Calculated properties

Calculations on MgCdPb2O6 (R3) with PET-MAD-S 1.6 (machine-learned potential) (remark: without LO-TO splitting) yield a highest optical phonon frequency at Γ of 571 cm^-1. Calculations on FeVCrO4 (Imma) with PBE+U yield an a-axis length of 6.113 Å, a lattice parameter b of 6.140 Å and a cell parameter along the c axis of 8.415 Å. Calculations on beta-Si3N4 (+1.6% strain along [0001], no Poisson relaxation) with GFN1-xTB (tight binding) yield a me* of 1.33 m0. As measured, Si3N4 (amorphous) has an electron mass of 0.5 m_e (film, approximate value). Calculations on NaBiO3 (R3c) (starting from the R3c structure) with DFT (r2SCAN) yield a mean atomic volume of 13.2 A^3/atom. As measured, NaBiO3 (R-3) has a volume of 14.31 Å³/atom (diffraction). With DFT (r2SCAN), we obtain for W2AlN3 (Immm) (under 8 GPa pressure) an average DOS within approximately ±0.2 eV of the Fermi level of 0.244 states/eV per atom. With PET-OMAD-S (machine-learned potential), we obtain for zinc-blende CdTe (F-43m) (-1% uniaxial strain along [001]) a mean atomic volume of 34.2 A^3/atom. In experiments on unstrained CdTe (F-43m), the volume is 34.01 Å³/atom (diffraction). Calculations on BaPbFeBiO6 (F-43m) (magnetic moments reversed on every other (001) plane) with DFT (LDA) (remark: doubtful: it includes the strain energy of another functional's geometry) yield a ΔE relative to the FM-initialized calculation of -32.62 meV per Fe atom. Calculations on Pb2ZrTiO6 (Fm-3m) with hybrid DFT (HSE06) yield a calculated lowest direct bandgap of 3.880 eV. With r2SCAN+rVV10, we obtain for trigonal Te (P3221) (remark: without LO-TO splitting) a highest optical phonon frequency at Γ of 137 cm^-1. As measured, it has a highest zone-centre phonon of 142 cm⁻¹ (Raman). Calculations on Li6Se2ClI (P4/mmm) with DFT (r2SCAN) (remark: doubtful: it includes the strain energy of another functional's geometry) yield an E_f of -1.41 eV atom⁻¹. Calculations on SrCoOS (Pmmm) (under 4 GPa pressure) with DFT (PBE) yield a maximum distance from S to its first-shell neighbors of 2.219 Å and a volumetric change of -5.526 %. Calculations on Co3Ni4Ag (P2/m) (constrained to the Co3Ni4Cu lattice) with DFT (PBE) yield an average DOS within approximately ±0.2 eV of the Fermi level of 1.196 states/eV per atom, a spin polarization near EF of -74.26 % and a maximum atom-resolved spin moment of 1.780 μB. With DFT (PBEsol), we obtain for Pt4Pd3NiSi8 (Pm) (+1% biaxial strain in the (001) plane) a mean atomic volume of 14.6 A^3/atom. Calculations on MgZn3O4 (P3m1) (+2.4% biaxial strain in the (11-20) plane) with PET-OMat-S (machine-learned potential) yield a strain-induced change in total energy of 8.446 meV atom⁻¹ and a mean in-plane stress (negative in compression) of 4.574 GPa. With MACE-MPA-0 (machine-learned potential), we obtain for Na2BiSbO6 (R3) a mean atomic volume of 14.2 A^3/atom. With DFT (PBEsol), we obtain for a sheet of InS (-0.75% biaxial strain in its plane) a calculated lowest direct bandgap of 2.141 eV.